compound, space group, theory, volume [Å³/atom], measured
NiCO3, R-3c, HSEsol, 8.7, volume 9.05 Å³/atom (diffraction)
zirconium nickel tin half-Heusler, -, "MACE-MPA-0 (a learned potential that was trained on PBE), at its own relaxed structure and not DFT's", 19.3, volume 19.04 Å³/atom (diffraction)
Ca10Ge16B6O51, Pba2, DFT-PBEsol, 11.3, -
antifluorite Be2B, Fm-3m, BEEF-vdW, 7.9, volume 8.49 Å³/atom (diffraction)
orthorhombic holmium cobaltite, Pnma, revTPSS, 10.1, volume 10.27 Å³/atom (diffraction)
red bronze KMo3O9, C2/m, revPBE, 15.9, volume 13.59 Å³/atom (diffraction)
inverse spinel iron orthotitanate, Imma, LAK, 11.2, Fe2TiO4 (Fd-3m): volume 11.14 Å³/atom (diffraction)
Ca5(PO4)3F, P63/m, r2SCAN+D3, 12.2, volume 12.52 Å³/atom (diffraction)
cubic cerium hexaboride, Pm-3m, DFT-r2SCAN, 10.0, "volume 10.12 Å³/atom (165 K, diffraction)"
cubic sodium bromate, P2_13, PBE+D3, 15.1, volume 15.09 Å³/atom (diffraction)
orthorhombic GdPt, Pnma, B3LYP, 23.7, volume 22.25 Å³/atom (diffraction)
AlB2-type chromium diboride, -, r2SCAN+rVV10, 7.8, volume 7.82 Å³/atom (diffraction)
orthorhombic perovskite calcium zirconate, -, DFT-PBE, 13.1, volume 12.87 Å³/atom (diffraction)
hexagonal ferric selenite, P6_3/m, PBE+U, 15.4, "volume 14.04 Å³/atom (293 K, diffraction)"
PbB4O7, Pmn21, vdW-DF3-opt2, 8.6, "volume 8.58 Å³/atom (293 K, diffraction)"
hcp gadolinium, -, optB86b-vdW, 31.4, volume 33.10 Å³/atom (diffraction)
Mn5Si3-type Zr5Si3, P6_3/mcm, BLYP, 20.1, volume 18.71 Å³/atom (diffraction)
cubic Laves phase cerium dialuminide, -, BEEF-vdW, 21.3, volume 21.74 Å³/atom (diffraction)
monoclinic K2AgIn3Se6, C2/c, DFT-PBEsol, 29.8, "volume 29.69 Å³/atom (293 K, diffraction)"
gamma′-tetrairon nitride, -, DFT-HSE06, 11.3, Fe4N (P-43m): volume 10.89 Å³/atom (diffraction)
orthorhombic cesium hydroxide, Cmc2_1, DFT-PBE, 19.8, -
columbite calcium metaniobate, -, HSEsol, 12.2, volume 12.41 Å³/atom (diffraction)
orthorhombic Cs2ZnSn3Se8, P2_12_12_1, HSEsol, 32.8, "volume 32.44 Å³/atom (293 K, diffraction)"
D024 ZrPd3, P63/mmc, DFT-HSE06, 15.9, volume 15.74 Å³/atom (diffraction)
hafnium indium carbide MAX phase, -, HSEsol, 17.2, -
orthorhombic lithium thiogallate, Pna2_1, optB86b-vdW, 20.1, volume 19.90 Å³/atom (diffraction)
barite-type strontium sulfate, -, r2SCAN+D3, 12.6, volume 12.83 Å³/atom (diffraction)
monoclinic calcium tetraborate, P2_1/c, revTPSS, 10.1, -
FeB-type titanium monoboride, -, DFT (LDA), 10.2, volume 10.67 Å³/atom (diffraction)
Ba3NiTa2O9, P-3m1, r2SCAN+D3, 13.4, volume 13.53 Å³/atom (diffraction)
cubic cesium, Fm-3m, DFT-PBE, 117.5, "Cs (Im-3m): volume 110.45 Å³/atom (5 K, diffraction)"
AlCl3, C2/m, DFT-r2SCAN, 23.3, volume 22.09 Å³/atom (diffraction)